1. sodium indium sulfide NaInS2 [P-3m1, No. 164]: r²SCAN V/N 21.2 Å³/atom; vs lab value: NaInS2 (R-3m): volume = 20.76 Å³/atom (diffraction)
2. CsKWO2F4 [Cm], +3% biaxial strain in the (001) plane: r²SCAN+D3(BJ)-ATM calculated Eg^dir 3.492 eV
3. In2Al4P3As3 [P3m1, No. 156], -1% isotropic strain within the (0001) plane: PET-OMAD-S (machine-learned potential) V/N 22.9 Å³/atom
4. Al7As5Sb2 [R3m], at 3 GPa: HSE lattice parameter a 4.062 Å, unit-cell edge length c 69.75 Å, mass density 4.034 g/cm^3, average distance from each atom to its closest neighbor 2.463 Å, shortest bond length from Al to its first coordination sphere 2.430 Å, largest Al–ligand distance in the first coordination shell 2.620 Å
5. Zn3CdS4 [Amm2]: GGA-PBEsol lowest Γ-point phonon frequency excluding acoustic modes (imaginary reported as negative) 25.58 1/cm
6. rubidium silver chloride RbAgCl2 [P4/nmm, No. 129]: MS-B86bl average electron effective mass 0.40 m_e
7. wurtzite CdO [P63mc], -1% uniaxial strain along [1-100]: GGA-PBEsol lowest Γ-point phonon frequency excluding acoustic modes (imaginary reported as negative) 52.96 1/cm
8. Ga3NAs2 [I-4m2, No. 119], +1% isotropic strain within the (001) plane: GGA-PBEsol E_strain 1.606 meV/atom, half-trace of the in-plane stress tensor (compression negative) 1.407 GPa
9. cadmium lead tin sulfide Cd3PbSn2S6 [Pm, No. 6]: GGA-PBEsol (remark: doubtful: the cell and its end members may not have kept one structure) energy relative to the composition-weighted average of Pb2SnS3 and Cd2SnS3 in their Pmmn forms 12.34 meV/atom
10. francium cadmium chloride FrCdCl3 [Pm-3m, No. 221], strained +0.75% in shear between [110] and [001]: PET-MAD-S 1.6+D3(BJ) (machine-learned potential) E_strain 0.100 meV/atom, shearing stress 0.135 GPa
11. GaB2As3 [Imm2]: PBEsol+D3(BJ) V/N 15.9 Å³/atom
12. magnesium zinc sulfide MgZn5S6 [Pmm2, No. 25]: PET-OMAD-S+D3(BJ) (machine-learned potential) E_f -0.97 eV/atom